Computed values

According to DFT-PBEsol, L10 AgPd (space group P4/mmm) (1:1 superlattice) has a V/N of 15.5 Å^3/atom.

According to hybrid DFT (HSE06), Ba2CdH6 (space group Fm-3m) has a formation energy per atom of -0.33 eV/atom.

At the SevenNet-0+D3(BJ) (machine-learned potential) level, LiInSn2O6 (space group R3) shows a lowest zone-center optical phonon frequency (negative if imaginary) of 137.7 cm-1.

According to GW (G₀W₀@HSE06), CaSbO2Cl (space group P21/m) (+2% (001) biaxial strain) has a theoretical E_gap of 5.47 eV.

At the DFT (r2SCAN) level, CeCoSiGe2 (space group I4mm) shows a volumetric mass density of 7.202 g/cm3, an avg. NN distance rNN of 2.421 angstrom, a mean Ge NN distance of 2.328 angstrom and a mean Si NN distance of 2.191 angstrom.

At the DFT (r2SCAN) level, MgAl4As4Se (space group R3m) shows a lowest zone-center optical phonon frequency (negative if imaginary) of 42.98 cm-1, a direction-averaged optical dielectric constant of 7.391, a zero-frequency electronic refractive index (directional average) of 2.719 and a birefringence (ne − no) of -0.063.

At the DFT (r2SCAN) level, tetragonal BaWO4 ((001) biaxial strain, ε∥ = +3%, ε⊥ = 0) (remark: without LO-TO splitting) shows a highest-frequency Γ mode without LO–TO splitting of 924 cm-1. When unstrained BaWO4 (scheelite, I41/a) is measured, the highest zone-centre phonon is 926 cm⁻¹ (single crystal, 300 K, Raman scattering).

According to DFT (r2SCAN), SrCaZnTe3 (space group Cmcm) has a volumetric mass density of 4.956 g/cm3, an avg. NN distance rNN of 2.867 angstrom, a lattice parameter a of 4.413 angstrom, a unit-cell parameter b of 14.67 angstrom, a cell parameter along the c axis of 11.92 angstrom and a mean bond length at the Sr site for 6-fold coordination of 3.397 angstrom.

At the evGW0@r²SCAN level, InAlPAs (space group Pmm2) (-0.75% strain applied along the [001] axis) shows a theoretical E_gap of 1.75 eV.

According to DFT-PBEsol, CsGaSe2 (space group C2/c) (at 1.5 gigapascals) has a static k value of 8.4.

According to TASK, MnPd2PtO6 (space group Cmmm) (-0.75% (001) biaxial strain) has a net spin moment of 0.48 Bohr magnetons per atom.

At the HSEsol level, GaSbS2 (space group P2/c) shows a density of states N(E) averaged over approximately EF ± 0.4 eV of 0.102 states/eV per atom and a maximum phonon frequency at Γ (simulation cell) of 363.9 cm-1.

At the PBEsol+D3(BJ) level, zinc-blende AlSb shows a theoretical smallest direct gap of 1.464 eV. As measured, AlSb (F-43m) has a smallest direct gap of 2.3 eV (300 K).

At the hybrid DFT (HSE06) level, Sn3GeSe8 (space group C2) shows a theoretical E_gap of 2.10 eV.

According to PET-OMat-S (machine-learned potential), ScYN2 (space group P4mm) has a lowest zone-center optical phonon frequency (negative if imaginary) of 34.79 cm-1.

According to WC, AgScSiSe4 (space group I-4) has a mh* (harmonic average over directions) of 2.070 m_0.

At the DFT (LDA) level, BSi2As (space group I-42d) shows a formation energy per atom of -0.06 eV/atom.

According to DFT-PBEsol, MnNb2Rh3 (space group P4/mmm) (remark: not the ground state) has a second-order elastic constant C13 of 194.3 GPa, a second-order elastic constant C33 of 325.7 GPa, a second-order elastic constant C44 of 117.7 GPa, a largest local spin magnetic moment μ_spin of 3.409 μB, a Hill-averaged Poisson ratio of 0.330 and a longitudinal wave speed cL in a polycrystal of 5.661 km s⁻¹.

At the MACE-MPA-0 (machine-learned potential) level, K2InBr5 (space group C2) shows a bulk elastic modulus of 7 GPa.

According to vdW-DF2, SnSc4S7 (space group P-3m1) has a formation energy per atom of -1.81 eV/atom.

At the vdW-DF3-opt2 level, NaBaSb (space group P4/nmm) shows a formation energy per atom of -0.89 eV/atom.

According to hybrid DFT (HSE06), La2NiZn (space group Amm2) (+3% (001) biaxial strain) has a theoretical E_gap of 0.00 eV.

According to r²SCAN+D3(BJ)-ATM, Na2MgSnSe4 (space group I-4) has an electron effective mass m* of 0.31 m_0.

At the MACE-MPA-0+D3(BJ) (machine-learned potential) level, CaZn3S2Se2 (space group R3m) shows a V/N of 23.5 Å^3/atom.

According to DFT-PBEsol, CdMg3Se2STe (space group Cm) has a static k value of 8.2.

At the DFT-PBEsol level, ScAuO (space group P4/nmm) shows a formation energy per atom of -2.19 eV/atom.

At the DFT (r2SCAN) level, RuPt (space group P4/mmm) shows a lattice parameter a of 2.715 angstrom, a cell parameter along the c axis of 3.893 angstrom, a volumetric mass density of 17.13 g/cm3 and an avg. NN distance rNN of 2.715 angstrom.

According to SCAN0, Mg3HgO4 (space group Pmmm) has a theoretical smallest direct gap of 3.785 eV.

At the r²SCAN+rVV10 level, InGeCrF6 (space group P3) (+1.5% strain applied along the [11-20] axis) (remark: doubtful) shows a lowest zone-center optical phonon frequency (negative if imaginary) of 56.18 cm-1.

At the hybrid DFT (HSE06) level, As2O2S (space group C2/c) shows a theoretical E_gap of 2.65 eV.

According to DFT (r2SCAN), CuAu-I-type MnPd (+1% (001) biaxial strain) has a V/N of 15.0 Å^3/atom. As measured, unstrained MnPd (P4/mmm) has a volume of 14.84 Å³/atom (diffraction).

According to HSE06+D3(BJ), As2Se3 (space group C2/m) has a lowest zone-center optical phonon frequency (negative if imaginary) of 53.66 cm-1.